Calculated properties

mBJ gives Cd3O4Zn (space group Pm) a computed bandgap of 1.64 eV. When Cd3O4Zn (alloy, Fm-3m) is measured, the optical gap is 2.8 eV.
DFT (PBEsol) gives wolframite-type scandium orthoniobate (+3% biaxial strain in the (001) plane, other dimensions held) a total energy per atom referenced to zero strain of 24.46 meV per atom and a direction-averaged in-plane stress σip (positive for tension) of 10.60 GPa.
hybrid DFT (HSE06) predicts that CuNV (space group P4/nmm) (at 12 GPa) has a density of states within about 0.2 eV of the Fermi energy of 0.376 states/eV per atom.
DFT (PBEsol) predicts that NiPt2Zn (space group P4/mmm) has a C12 of 191.1 GPa, a C13 of 191.2 GPa, a C33 of 252.8 GPa, a C44 of 104.6 GPa, a largest single-site spin moment (m_max) of 0.237 μ_B and a Voigt-Reuss-Hill Poisson ratio ν_VRH of 0.343.